Computed values

We ran DFT (LDA) on Y2HfSiO7 (Cm) (+1% uniaxial strain along [001]) and found that its cell volume per atom is 14 Å³ per atom.

In experiments on AgAlO2 (P63/mmc) at ambient pressure, the volume is 11.09 Å³/atom (diffraction). We ran SevenNet-0 (machine-learned potential) on rhombohedral AgAlO2 (R3m, no. 160) (under an applied pressure of 4.5 GPa) and found that its cell volume per atom is 11 Å³ per atom.

We ran DFT-PBEsol on B20 RuGe (P2_13, no. 198) (+3% biaxial strain parallel to (001)) and found that its cell volume per atom is 14 Å³ per atom.

When Hf2GeSiO8 (P3m1) is calculated with MACE-MPA-0 (machine-learned potential), the cell volume per atom is 24 Å³ per atom.

When tetragonal La2RuAlO6 (P4/mmm, no. 123) is calculated with DFT-PBE, the cell volume per atom is 12 Å³ per atom.

Experimentally, SnSe (Fm-3m) has a volume of 27.27 Å³/atom (diffraction). When NaCl-type SnSe is calculated with DFT (LDA), the cell volume per atom is 26 Å³ per atom.

In experiments on unstrained TiO2 (P42/mnm), the volume is 10.41 Å³/atom (diffraction). When rutile TiO2 (-1.2% strain applied along the [001] axis) is calculated with PET-OMAD-S (machine-learned potential), the cell volume per atom is 10 Å³ per atom.

When orthorhombic Pb2SnTiO6 (Pmm2, no. 25) (+0.8% biaxial strain parallel to (001)) is calculated with DFT-PBE, the cell volume per atom is 15 Å³ per atom.

Experiment gives unstrained MgSiO3 (P21/c) a volume of 10.61 Å³/atom (diffraction). When clinoenstatite (MgSiO3) (P2_1/c, no. 14) (-1.6% biaxial strain parallel to (010)) is calculated with DFT-r2SCAN, the cell volume per atom is 10 Å³ per atom.

In the lab, unstrained MgO (Fm-3m) shows a volume of 9.33 Å³/atom (298 K, diffraction). When wurtzite MgO (P6_3mc, no. 186) (+1.5% biaxial strain parallel to (11-20)) is calculated with vdW-DF, the cell volume per atom is 13 Å³ per atom.

In the lab, unstrained LaRh3B (Pm-3m) shows a volume of 15.42 Å³/atom (diffraction). We ran DFT-PBEsol on perovskite-type LaRh3B (+0.75% strain applied along the [001] axis) and found that its cell volume per atom is 15 Å³ per atom.

Experiment gives Cs2AgBiCl6 (Fm-3m) a volume of 31.43 Å³/atom (293 K, diffraction). When Cs2AgBiCl6 double perovskite is calculated with DFT-r2SCAN, the cell volume per atom is 32 Å³ per atom.

When monoclinic TiTaWN3 (Pm, no. 6) is calculated with MACE-MPA-0 (machine-learned potential), the cell volume per atom is 10 Å³ per atom.

We ran PBE+D3(BJ) on WMoP2I2 (P-6m2) and found that its cell volume per atom is 20 Å³ per atom.

When orthorhombic In8PAs6Sb (Pmm2, no. 25) is calculated with DFT-PBEsol, the cell volume per atom is 29 Å³ per atom.

We ran DFT-PBE on tetragonal ordered Sn0.2Si0.8C (I-4m2, no. 119) (-1.5% biaxial strain parallel to (100)) and found that its cell volume per atom is 11 Å³ per atom.

Experiment gives unstrained CeO2 (Fm-3m) a volume of 13.19 Å³/atom (295 K, diffraction). When ceria (CeO2) (+0.5% biaxial strain parallel to (001)) is calculated with PET-OMat-S+D3(BJ) (machine-learned potential), the cell volume per atom is 13 Å³ per atom.

We ran PET-OMAD-S (machine-learned potential) on HfTi3O8 (P2) (+0.75% biaxial strain in the (001) plane) and found that its cell volume per atom is 11 Å³ per atom.

When tetragonal ordered AlAs0.5Sb0.5 (P-4m2, no. 115) (+1% strain applied along the [110] axis) is calculated with PBE+D3(BJ), the cell volume per atom is 26 Å³ per atom.

When tetragonal Fe3Ni5Zn2 (P4/mmm, no. 123) is calculated with DFT-PBE, the cell volume per atom is 12 Å³ per atom.

When tetragonal RuCo4Si10 (I4/mmm, no. 139) is calculated with GFN1-xTB (tight binding), the cell volume per atom is 14 Å³ per atom.

We ran PET-OMat-S (machine-learned potential) on orthorhombic ScBa2Cu3O7 (Pmmm, no. 47) (under an applied pressure of 8 GPa) and found that its cell volume per atom is 12 Å³ per atom.

When tetragonal Mg2ScNbO6 (P4/mmm, no. 123) is calculated with MACE-MPA-0 (machine-learned potential), the cell volume per atom is 13 Å³ per atom.

Measurements on ZnS (P63mc) find a volume of 19.81 Å³/atom (diffraction). When wurtzite ZnS (P63mc) is calculated with PET-OMat-S (machine-learned potential), the cell volume per atom is 20 Å³ per atom.

We ran DFT-r2SCAN on rhombohedral ordered GaAs0.6Sb0.4 (R3m, no. 160) (+3.6% biaxial strain parallel to (11-20)) and found that its cell volume per atom is 27 Å³ per atom.

We ran DFT-PBEsol on orthorhombic Zn3Al2Ge3N8 (Cmm2, no. 35) and found that its cell volume per atom is 11 Å³ per atom.

We ran vdW-DF-cx on tetragonal LiCdH2 (P4/mmm, no. 123) and found that its cell volume per atom is 12 Å³ per atom.

Measurements on NaInI4 (P21/c) find a volume of 42.34 Å³/atom (diffraction). We ran PBE+D3(BJ) on trigonal NaInI4 (P3m1, no. 156) and found that its cell volume per atom is 35 Å³ per atom.

When orthorhombic GaAlAsSb (Pmm2, no. 25) is calculated with rev-vdW-DF2, the cell volume per atom is 27 Å³ per atom.

We ran PBE+D3 on monoclinic BiSbSe2I2 (P2_1/m, no. 11) and found that its cell volume per atom is 34 Å³ per atom.

As measured, SiO2 (Cc) at ambient pressure has a volume of 14.65 Å³/atom (diffraction). We ran Tersoff (force field) on monoclinic SiO2 (Cc, no. 9) (under an applied pressure of 6 GPa) and found that its cell volume per atom is 14 Å³ per atom.

When rhombohedral ordered Si0.5Ge0.4Sn0.1 (R3m, no. 160) is calculated with LAK, the cell volume per atom is 23 Å³ per atom.